{"compound": "CuBi₃O₆", "space_group": "P2/m", "method": "DFT-PBEsol", "remark": "doubtful", "mean electron mass [m_e]": 1.11}
{"compound": "Co₇Ni₂", "space_group": "P-31m", "method": "MEAM (force field)", "remark": "without LO-TO splitting", "top optical phonon [cm-1]": 300}
{"compound": "Mg₆MnAs₂", "space_group": "P-62c", "method": "DFT-PBEsol", "remark": "not the ground state", "net moment [μB/atom]": 0.38}
{"compound": "Cu₄P₃S₄", "space_group": "P-1", "system": "-1.6% (001) biaxial strain", "method": "hybrid DFT (HSE06)", "theoretical smallest direct gap [eV]": 2.267}
{"compound": "antimony pentachloride", "space_group": "P6₃/mmc", "experiment": "volume = 32.43 Å³/atom (diffraction)", "method": "DFT (LDA)", "volume [Å³/atom]": 28.1}
{"compound": "tin(II) bromide", "space_group": "P4₂/mnm", "experiment": "SnBr2 (Pnma): band gap = 3.4 eV", "method": "hybrid DFT (HSE06)", "theoretical band gap [eV]": 2.05}
{"compound": "Ba₃SrFe₂Se₉", "space_group": "P3m1", "method": "HSE12s", "remark": "not the ground state", "density of states within about 0.4 eV of the Fermi level [states/eV per atom]": 0.328, "spin polarisation near the Fermi level [%]": -1.74, "largest spin moment on one atom [μB]": 3.908}
{"compound": "Al₅N₄P", "space_group": "I-4m2", "method": "DFT-PBEsol", "density of states within about 0.2 eV of the Fermi level [states/eV per atom]": 0.089}
{"compound": "AgAlGeO₄", "space_group": "I-4", "system": "+1.2% (001) biaxial strain", "method": "HLE17", "mean electron mass [m_e]": 0.59}
{"compound": "LuMn2Sn2", "space_group": "I4/mmm", "method": "HISS", "remark": "not the ground state", "density of states within about 0.2 eV of the Fermi level [states/eV per atom]": 0.470, "largest spin moment on one atom [μB]": 4.527}
{"compound": "In5GaSb5As", "space_group": "P3m1", "system": "+1.5% biaxial strain in the (0001) plane", "method": "PET-OMAD-S+D3(BJ) (machine-learned potential)", "energy relative to the unstrained cell [meV/atom]": 4.109, "mean in-plane stress, positive in tension [GPa]": 1.391}
{"compound": "C8H4Cl2N2", "space_group": "C2/c", "system": "at 4 GPa", "method": "rVV10", "hole mass (harmonic mean over directions) [m_e]": 1.316}
{"compound": "Zn₃Cd₃SSe₅", "space_group": "P3m1", "method": "SCAN", "remark": "doubtful: it includes the strain energy of another functional's geometry", "energy of formation [eV/atom]": -0.72}
{"compound": "SnTa2Te5Se", "space_group": "Cm", "method": "r2SCAN+rVV10", "mean distance from the Sn site to its 4 nearest neighbours [Å]": 3.051}
{"compound": "Mg6Co2Ag", "space_group": "P-3m1", "method": "r2SCAN+SOC", "density of states within about 0.2 eV of the Fermi level [states/eV per atom]": 0.388, "largest spin moment on one atom [μB]": 1.774, "largest orbital moment on one atom, in size [μB]": 0.080}
{"compound": "NaRhSe₂", "space_group": "R-3m", "method": "DFT (r2SCAN)", "lattice constant a [Å]": 3.779, "lattice constant c [Å]": 19.71, "density [g/cm³]": 5.800, "mean distance to the nearest neighbour [Å]": 2.635}